First-principles data

We ran DFT-r2SCAN on a W dopant on a Mo site in tetragonal Mo-Rh-Co compound Mo₂RhCo [P4/mmm] (1 out of 16) and found that its length of lattice vector a is 3.782 Å, its lattice constant c is 3.812 Å, its average nearest-neighbor distance at the 12-coordinate dopant site is 2.681 Å and its volume change per atom is 0.075 %. We ran DFT-r2SCAN on tetragonal Nb-Fe-Pt compound NbFe₄Pt₅ [P4/mmm] and found that its length of lattice vector a is 2.759 Å, its lattice constant c is 18.89 Å, its ρ_calc is 14.91 g/cm^3, its mean nearest-neighbour distance is 2.693 Å and its shortest interatomic distance is 2.679 Å. When CdSnAsSb [R3m] is calculated with DFT-r2SCAN, the length of lattice vector a is 4.476 Å, the lattice constant c is 21.89 Å, the ρ_calc is 5.609 g/cm^3, the mean nearest-neighbour distance is 2.662 Å and the shortest interatomic distance is 2.573 Å. We ran DFT-r2SCAN on monoclinic ordered TiNiGe₀.₇₅Si₀.₂₅ [Pm] and found that its length of lattice vector a is 6.208 Å, its cell length b is 3.700 Å and its lattice constant c is 7.065 Å. We ran DFT-r2SCAN on Sn substituting for Pd in TaPd2 [Immm] (1 in 18) and found that its length of lattice vector a is 2.845 Å, its cell length b is 3.928 Å, its lattice constant c is 8.454 Å, its average nearest-neighbor distance at the 12-coordinate dopant site is 2.858 Å and its volume change per atom is 1.359 %. We ran DFT-r2SCAN on MgLaIrGe2 [I-4m2] and found that its length of lattice vector a is 4.202 Å, its lattice constant c is 11.14 Å, its ρ_calc is 8.454 g/cm^3, its mean nearest-neighbour distance is 2.710 Å and its shortest interatomic distance is 2.576 Å. We ran DFT-r2SCAN on trigonal rhodium germanide Rh₃Ge₂ [P-3m1] and found that its length of lattice vector a is 4.071 Å and its lattice constant c is 5.221 Å. We ran DFT-r2SCAN on Cu substituting for Fe in ScFe4P2 [P42/mnm] (1 in 16) and found that its length of lattice vector a is 7.186 Å, its lattice constant c is 3.540 Å, its average nearest-neighbor distance at the 9-coordinate dopant site is 2.514 Å and its volume change per atom is -0.109 %. When a Sc dopant on a Cu site in T′-CuLa₂O₄ (1 out of 5) is calculated with DFT-r2SCAN, the length of lattice vector a is 4.041 Å, the lattice constant c is 12.48 Å, the average nearest-neighbor distance at the 4-coordinate dopant site is 2.030 Å and the volume change per atom is 1.351 %. When perovskite YTiO3 [Pnma] is calculated with DFT-r2SCAN, the length of lattice vector a is 5.709 Å, the cell length b is 7.595 Å and the lattice constant c is 5.305 Å. In experiments on it, a = 5.69, b = 7.583, c = 5.318 Å (127 K, diffraction, on the paper's own axes). We ran DFT-r2SCAN on S substituting for P in PdP3 [Im-3] (1 in 24) and found that its length of lattice vector a is 8.197 Å, its average nearest-neighbor distance at the 4-coordinate dopant site is 2.393 Å and its volume change per atom is 0.643 %. When a Zn dopant on an Al site in cubic barium tungsten aluminum oxide Ba₂WAlO₆ [Fm-3m] (1 out of 4) is calculated with DFT-r2SCAN, the length of lattice vector a is 7.979 Å, the average nearest-neighbor distance at the 6-coordinate dopant site is 2.099 Å and the volume change per atom is 1.960 %. We ran DFT-r2SCAN on a Ga dopant on a B site (3-fold site) in hexagonal ruthenium boride Ru₂B₃ [P6₃/mmc] (2.38% Ga-doped) and found that its length of lattice vector a is 2.925 Å, its lattice constant c is 12.81 Å, its average nearest-neighbor distance at the 3-coordinate dopant site is 2.069 Å and its volume change per atom is 1.480 %. When monoclinic Sn₃TaS₄Se₄ [Pm] is calculated with r²SCAN+D3(BJ), the length of lattice vector a is 6.064 Å, the cell length b is 7.499 Å, the lattice constant c is 6.475 Å, the ρ_calc is 5.533 g/cm^3, the mean nearest-neighbour distance is 2.543 Å and the conventional unit-cell parameter β is 90.04 °. When Si substituting for P in In5NP4 [I-4] (1 in 16) is calculated with DFT-r2SCAN, the length of lattice vector a is 9.029 Å, the lattice constant c is 5.745 Å, the average nearest-neighbor distance at the 4-coordinate dopant site is 2.565 Å and the volume change per atom is 0.443 %. We ran DFT-PBEsol on a Se dopant on a Ga site in wurtzite GaN [P6₃mc] (1 out of 18) and found that its length of lattice vector a is 3.200 Å, its lattice constant c is 5.233 Å, its average nearest-neighbor distance at the 4-coordinate dopant site is 2.186 Å and its volume change per atom is 2.092 %.